Computed values

Crystal, Symmetry, System, expt., Theory, Remark, Result
Hg3Pb3S2Se4, No. 99, -, -, GGA-PBE, -, volume 26.4 Å³/atom
In3Te2S, P-3m1, -, -, MACE-MPA-0 (machine-learned potential), -, lowest optical phonon at the zone centre (negative if imaginary) 51.22 cm⁻¹
GaInPSb, C2/m, -, -, GGA-PBEsol, -, density 6.564 g/cm³; mean distance to the nearest neighbour 2.769 Å; lattice constant a 5.849 Å; lattice constant b 5.539 Å; lattice constant c 5.863 Å; β of the conventional cell 116.1 °
Al3As2GaP2, No. 42, -, -, GGA-PBEsol, -, theoretical smallest direct gap 1.381 eV
TiTaAlC, P-6m2, at 8 GPa, -, PBEsol+SOC, -, theoretical band gap 0.00 eV
CoF6K2Mg, No. 123, -, -, r2SCAN meta-GGA, -, magnetic moment 0.00 μB/atom
cubic SrZrO3, Pm-3m, -, -, HSE06@PBE, -, theoretical smallest direct gap 5.553 eV
AlAs3Ga3Sb, No. 8, -, -, r2SCAN meta-GGA, -, lattice constant a 13.58 Å; lattice constant b 4.095 Å; lattice constant c 7.093 Å; density 4.980 g/cm³; mean distance to the nearest neighbour 2.476 Å; β of the conventional cell 100.0 °
IrMn6Pd, No. 187, uniaxially strained by +0.8% along [0001], -, PET-OMAD-S (machine-learned potential), -, volume 11.4 Å³/atom
1T-tin disulfide, -, +1% biaxial strain parallel to (0001), -, MACE-MPA-0+D3(BJ) (machine-learned potential), -, volume 22.5 Å³/atom
Ir7Mn4P6, No. 139, -, -, GGA-PBE, -, volume 14.3 Å³/atom
HfN2Ti, No. 123, constrained to the HfZrN2 lattice, -, r2SCAN meta-GGA, -, bulk modulus 182 GPa
BiClCuP, No. 156, -, -, DFT-LDA, -, lowest optical phonon at the zone centre (negative if imaginary) 38.06 cm⁻¹
spinel iron chromium sulfide, -, -, "ordered moment 3.69 μB (for Fe, 4 K, neutron powder diffraction)", LAK, -, density of states within about 0.4 eV of the Fermi level 0.397 states/eV per atom; spin polarisation near the Fermi level 99.97 %; largest spin moment on one atom 3.514 μB
Bi2FeO6Ru, No. 12, 3 GPa, -, r2SCAN meta-GGA, -, longest distance from Bi to its first shell of neighbours 2.186 Å; change in volume -2.131 %
Cu4Ga3InO8, No. 12, +1.6% biaxial strain parallel to (001), -, DFT-LDA, -, volume 11.3 Å³/atom
CdO6Sn5, No. 8, -, -, PBE+D3(BJ), doubtful: it includes the strain energy of another functional's geometry, formation energy -1.23 eV/atom
TiHfCN, Pm, -, -, r2SCAN meta-GGA, -, lattice constant a 6.310 Å; lattice constant b 4.419 Å; lattice constant c 7.042 Å; density 9.523 g/cm³; mean distance to the nearest neighbour 2.185 Å; β of the conventional cell 116.3 °
Se2SnZn, No. 166, -, -, GGA-PBE, -, density of states within about 0.2 eV of the Fermi level 0.119 states/eV per atom
NiSSeZn, No. 8, -, -, GGA-PBE, -, mean distance from the Ni site to its 4 nearest neighbours 2.293 Å
C2ScV, No. 166, "ε_biax = +1.5% in the (0001) plane, all other strains zero", -, GGA-PBEsol, -, density of states within about 0.2 eV of the Fermi level 0.230 states/eV per atom; mean Fermi velocity 3.892 10⁵ m/s
Al3N4Sc, No. 156, 8 GPa, -, GGA-PBEsol, -, change in volume -3.984 %
ClFGe, No. 129, -, -, PW91, -, electron effective mass 0.50 m_e
Cd2MgSe3, No. 44, -, -, PBE0@PBE, -, theoretical band gap 2.74 eV
Bi2GeTe4, -, isolated sheet, -, GGA-PBEsol, -, theoretical smallest direct gap 0.672 eV
Cl6LuY, -, "isolated sheet, +0.75% in-plane biaxial strain", -, HSE06@PBE, -, theoretical smallest direct gap 6.922 eV
AlAs3Ga2, No. 44, -, -, SevenNet-l3i5 (machine-learned potential), without LO-TO splitting, highest zone-center phonon 327 cm-1
C4Hf3Nb, No. 166, -, -, PW91, doubtful: it includes the strain energy of another functional's geometry, formation energy -0.93 eV/atom
L12 FeNi3, No. 221, uniaxially strained by +0.5% along [111], unstrained FeNi3 (Pm-3m): volume 11.14 Å³/atom (diffraction), GGA-PBEsol, -, volume 10.6 Å³/atom
ZrAl2Sn, Pmm2, -2% uniaxial strain along [100], -, GGA-PBE, -, volume 20.0 Å³/atom
Co3GaMn3Pb, No. 99, constrained to the Mn3Co3GaGe lattice, -, GGA-PBEsol, -, density of states within about 0.2 eV of the Fermi level 1.047 states/eV per atom; spin polarisation near the Fermi level -8.52 %; largest spin moment on one atom 2.312 μB
O6Tl6W, No. 148, -, -, HSE06@PBE, -, theoretical band gap 2.51 eV